crystal; symmetry; case; method; volume [Å³/atom]; measured
GaAlP2; F-43m; -; GFN1-xTB (tight binding); 21.9; -
Ga₃AlSbPAs₂; Pm, #6; (001) in-plane biaxial strain of +0.75%; GFN1-xTB (tight binding); 24.4; -
WNb₂CN₂; Immm, #71; -; PBE; 10.7; -
La₂ScAlO₆; I4/m, #87; -; MACE-MPA-0 (machine-learned potential); 12.2; -
LiTaO₃; Cmcm, #63; -; MACE-MPA-0 (machine-learned potential); 14.8; LiTaO3 (R3c): volume 10.57 Å³/atom (293 K, diffraction)
CoNi₃Si₄; R3, #146; under uniaxial strain of +1% in the [0001] direction; PET-MAD-S 1.6 (machine-learned potential); 11.0; -
Pb₅Ge₂Si₅; Pmm2, #25; -; PET-MAD-S 1.6 (machine-learned potential); 28.8; -
CoNi₃Si₈; Cmmm, #65; -; GFN1-xTB (tight binding); 14.5; -
CaCu5-type YCo₅; -; -; PBEsol; 13.1; volume 13.88 Å³/atom (diffraction)
Ca₄ZnO₅; I4/m, #87; -; rigid-ion Morse (force field); 12.8; -
ZrWB₄; P6̄m2, #187; -; PET-MAD-S 1.6 (machine-learned potential); 10.1; -
chalcopyrite MgSiN₂; -; 7.5 GPa; SevenNet-l3i5 (machine-learned potential); 10.4; -